DFT results

formula & space group & system & functional & remark & result & observed \\
\hline
ReTe2 & P-3m1 & - & DFT-LDA & - & V/N 23.6 A^3/atom & - \\
FeZnSn8 & C222 & - & DFT (PBEsol) & - & net magnetic moment μ 0.07 μ_B/atom & - \\
ZrTaSi2 & Pmmm & - & DFT (PBE) & - & DOS within ~0.2 eV of EF 0.531 states/eV per atom & - \\
rock-salt hafnium monocarbide & Fm-3m & (110)-plane biaxial strain: -1.5% & MACE-MPA-0 (machine-learned potential) & - & V/N 12.3 A^3/atom & - \\
AgCu2Al2 & R3m & - & DFT (PBE) & - & (ρλ)_c 11.42 10⁻¹⁶ Ω m² & - \\
MnRhSi & Pnma & - & DFT (PBE) & - & E_f -0.57 eV/atom & - \\
Ca2HfZrO6 & Fm-3m & under an applied pressure of 3 GPa & DFT-LDA & - & V/N 13.1 A^3/atom & - \\
Zn3S2Te & I-4m2 & - & DFT (PBE) & doubtful & direction-averaged hole mass mh (harmonic mean) 0.273 mₑ & - \\
thortveitite-type indium germanate & C2/m & -1.5% [001] uniaxial strain & DFT (PBEsol) & - & energy difference ΔE with respect to the unstrained lattice 1.305 meV atom⁻¹; axial stress under uniaxial loading (tensile positive) -1.948 GPa & - \\
NbRu2IrO8 & Imm2 & - & r2SCAN+D3(BJ)-ATM & - & V/N 10.8 A^3/atom & - \\
Ge3Si & P63mc & - & DFT-LDA & - & V/N 21.6 A^3/atom & - \\
In2AlAs3 & P3m1 & -1.2% [11-20] uniaxial strain & B3LYP & - & calculated lowest direct band-gap energy E_dir 1.258 eV & - \\
scandium aluminate (ScAlO3) & R-3c & - & DFT (PBEsol) & - & calculated energy gap 3.99 eV & - \\
Pb3HfTi2O9 & Cmmm & - & DFT (PBE) & doubtful: it includes the strain energy of another functional's geometry & E_f -2.36 eV/atom & - \\
2H-tin(IV) sulfide & - & ε_biax = -3.6% in the (0001) plane, all other strains zero & PBE+D3(BJ) & - & energy difference ΔE with respect to the unstrained lattice 32.12 meV atom⁻¹; mean in-plane normal stress in the tension-positive convention -6.785 GPa & - \\
CsK & Pm-3m & (001)-plane biaxial strain: -3% & DFT (r2SCAN) & - & density ρ 1.457 g/cm^3; average nearest-neighbor distance 5.040 Å; shortest Cs–neighbor distance in the first coordination shell 5.040 Å; longest Cs bond length in the first coordination shell 5.040 Å; strain along the (001) plane normal 6.047 % & - \\
WIr & P4/nmm & - & DFT (PBEsol) & - & D(EF) 0.624 states/eV per atom; Fermi-surface average of vF 5.223 10⁵ m/s & - \\
TiNb6N7 & R-3m & - & PET-OMat-S (machine-learned potential) & without LO-TO splitting & maximum zone-center phonon frequency (no LO-TO splitting) 518 1/cm & - \\
Al2YSc3O9 & P3m1 & - & DFT (r2SCAN) & - & density ρ 4.347 g/cm^3; average nearest-neighbor distance 2.064 Å; a-axis length 3.300 Å; Al-site bond length averaged over the 7 nearest neighbours 2.135 Å & - \\
Sr2HfSnO6 & Fm-3m & - & DFT (PBE) & without LO-TO splitting & maximum zone-center phonon frequency (no LO-TO splitting) 789 1/cm & - \\
W2Hf2S7Se & Pm & fixed W2Mo2S7Se cell & DFT (PBE) & - & DOS within ~0.4 eV of EF 0.487 states/eV per atom & - \\
NaW7 & P-4m2 & (110)-plane biaxial strain: +3% & DFT (PBE) & - & a-axis length 5.073 Å; c 5.295 Å; density ρ 15.99 g/cm^3; average nearest-neighbor distance 2.613 Å; shortest Na–neighbor distance in the first coordination shell 2.648 Å; longest Na bond length in the first coordination shell 3.190 Å & - \\
zirconium monosulfide (ZrS) & P63/mmc & fixed TiS cell & DFT (PBE) & - & DOS within ~0.2 eV of EF 0.426 states/eV per atom; Fermi-surface average of vF 4.407 10⁵ m/s & - \\
Cd6HgTe7 & R3m & +1.5% uniaxial strain along [0001] & PET-OMat-S (machine-learned potential) & - & V/N 36.7 A^3/atom & - \\
fcc iridium & - & - & CHGNet 0.3.0 (machine-learned potential) & - & bulk modulus 350 GPa & bulk modulus 363 GPa \\
CoCu2Al & P3m1 & at 10 GPa & RPBE & - & net magnetic moment μ 0.22 μ_B/atom & - \\
ZrPtS4 & P2/m & - & DFT-LDA & - & calculated lowest direct band-gap energy E_dir 0.711 eV & - \\
sodium disulfide (NaS) & P63/mmc & NiAs-type before relaxation & PBE+D3(BJ) & doubtful: it includes the strain energy of another functional's geometry & energy per atom referenced to the P63/mmc structure 392.7 meV atom⁻¹ & - \\
MnGe4Se2Te3 & I4mm & +1% uniaxial strain along [001] & DFT (PBE) & doubtful & net magnetic moment μ 0.49 μ_B/atom & - \\
Ag7CuNi4Sn4 & Pm & +2% biaxial strain in the (010) plane & DFT (r2SCAN) & - & DOS within ~0.4 eV of EF 0.426 states/eV per atom & - \\
B2 IrAl & Pm-3m & - & DFT (PBEsol) & - & E_f -0.91 eV/atom & formation enthalpy -185.5 kJ/mol (powder, direct synthesis calorimetry) \\
W2S3Se & P3m1 & under an applied pressure of 1.5 GPa & GFN1-xTB (tight binding) & - & V/N 17.0 A^3/atom & - \\